formula & space group & case & functional & remark & result & observed \\
\hline
1T-titanium(IV) selenide & - & at 1.5 GPa & r2SCAN+D3(BJ) & - & volume per atom 20.9 Å3/atom & TiSe2 (P-3m1) at ambient pressure: volume = 21.60 Å³/atom (diffraction) \\
B1 lithium chloride & - & at 4.5 GPa & GLLB-SC & doubtful & harmonic average of the effective mass of holes over crystal directions 1.151 m_e & - \\
Hf$_2$MoS$_8$Sn & P3m1 & - & MS2 & - & near-Fermi-level density of states (DOS, window half-width ≈ 0.4 eV) 0.212 states/eV per atom & - \\
anhydrite (anhydrous calcium sulfate) & - & - & PBE & - & calculated electronic band gap 5.74 eV & - \\
CNbSSc & R3m & - & PBE & - & near-Fermi-level density of states (DOS, window half-width ≈ 0.2 eV) 0.305 states/eV per atom; mean carrier speed at the Fermi energy 3.097 10⁵ m/s & - \\
ordered Sc$_{0.625}$Al$_{0.375}$N & R$\bar{3}$m & at 8 GPa & PBEsol & doubtful: the gap is so narrow that the bands may be inverted & harmonic average of the effective mass of holes over crystal directions 0.437 m_e & - \\
BaSrHfZrO6 & Pmmm & - & vdW-DF2 & - & CBM effective mass 0.54 m_e & - \\
ReSeTe & - & sheet & PBE & doubtful & workfunction 3.54 eV & - \\
SbFeO2F2 & C2/c & at 6 GPa & r²SCAN & - & first-shell Sb bond distance (max.) 2.160 Å; volume change -7.294 % & - \\
GaMg$_3$P & Pm$\bar{3}$m & - & PBE & - & heat of formation -0.02 eV atom⁻¹ & - \\
Hf$_5$N$_8$Si & R$\bar{3}$m & at 5 GPa & HSE06@PBE & - & calculated electronic band gap 2.20 eV & - \\
HfZrTi2N4 & Pmmm & +1.2% biaxial strain in the (100) plane & PBEsol & - & near-Fermi-level density of states (DOS, window half-width ≈ 0.2 eV) 0.408 states/eV per atom; E$_{strain}$ 5.334 meV per atom; average in-plane normal stress (+ tensile, − compressive) 6.745 GPa & - \\
TaNbC2 & R-3m & - & WC & - & near-Fermi-level density of states (DOS, window half-width ≈ 0.2 eV) 0.350 states/eV per atom; mean carrier speed at the Fermi energy 7.313 10⁵ m/s & - \\
IrNi$_2$Si$_6$ & P$\bar{3}$m1 & - & PBEsol & - & volume per atom 13.8 Å3/atom & - \\
Ba$_4$Nb$_2$O$_9$ & P6$_3$/m & (0001)-plane biaxial strain: +2.4%, cell clamped out of plane & PBE0 & - & calculated electronic band gap 5.89 eV & - \\
PbSi$_2$ & P3m1 & - & RPBE & - & volume per atom 28.1 Å3/atom & - \\
AsBaClMg & P4/nmm & - & MACE-MPA-0 (machine-learned potential) & - & volume per atom 28.9 Å3/atom & - \\
BaO$_{12}$Sb$_4$Sr & P2/m & (001) biaxial strain, ε = -2.25% & PBE & - & calculated smallest valence-to-conduction band gap at the same k-point 3.235 eV & - \\
Cs4Co3ZnF12 & C2 & - & r²SCAN & - & net magnetization 0.45 Bohr magnetons per atom & - \\
As$_2$BiO$_{10}$Sb & P$\bar{1}$ & - & WC & - & volume per atom 14.3 Å3/atom & - \\
1T-stannic sulfide & - & - & HSE06 & - & calculated smallest valence-to-conduction band gap at the same k-point 2.721 eV & smallest direct gap = 2.88 eV (optical measurement) \\
O$_6$PbSnSrTi & Pmm2 & (001) biaxial strain, ε = +1.5% & LDA & - & harmonic average of the effective mass of holes over crystal directions 0.706 m_e; E$_{strain}$ 5.568 meV per atom; average in-plane normal stress (+ tensile, − compressive) 4.670 GPa & - \\
EuZnSi & Immm & +1.6% biaxial strain in the (100) plane & PBEsol & - & volume per atom 21.1 Å3/atom & unstrained EuZnSi (P63/mmc): volume = 23.02 Å³/atom (diffraction) \\
B2 sodium iodide & - & - & LDA & - & static ε$_r$ 21.7 & NaI (NaCl type, Fm-3m): static permittivity = 7.28 \\
hexagonal zinc monoselenide & - & - & GW (G₀W₀@PBEsol) & - & calculated smallest valence-to-conduction band gap at the same k-point 2.367 eV & band gap = 2.87 eV (at 15 K, by transmission spectroscopy, on a single crystal) \\
Ti5V2C2N5 & R3m & +3% biaxial strain in the (0001) plane, other dimensions held & PET-OMAD-S (machine-learned potential) & - & E$_{strain}$ 31.63 meV per atom; average in-plane normal stress (+ tensile, − compressive) 16.96 GPa & - \\
Ag$_4$Cd$_2$InPd & R$\bar{3}$m & at 4.5 GPa & PBE & - & near-Fermi-level density of states (DOS, window half-width ≈ 0.2 eV) 0.278 states/eV per atom & - \\
CrMo$_2$N$_3$ & Cmc2$_1$ & - & PBEsol & - & heat of formation -0.59 eV atom⁻¹ & - \\
beta-germanium(II) telluride & - & - & PBEsol & - & D$_{calc}$ 6.449 g/cm3; mean distance to the closest neighbouring atom 2.954 Å; unit-cell parameter a 5.908 Å; average distance from the Ge site to its 6 nearest neighbors 2.954 Å & density = 6.14 g/cm³ (halite), a = 6.02 Å (diffraction) \\
ordered Si$_{0.5}$Ge$_{0.5}$ & Cm & (010) biaxial strain, ε = +0.8% & MACE-MPA-0 (machine-learned potential) & - & softest optical mode frequency at q = 0 (negative if unstable) 101.0 cm^-1 & - \\
Zn4SnSiO8 & I-4 & - & SevenNet-l3i5+D3(BJ) (machine-learned potential) & - & softest optical mode frequency at q = 0 (negative if unstable) 77.03 cm^-1 & - \\
ordered In$_{0.75}$Al$_{0.25}$N & Cm & (001) biaxial strain, ε = +1.5% & TPSS & - & volume per atom 14.7 Å3/atom & - \\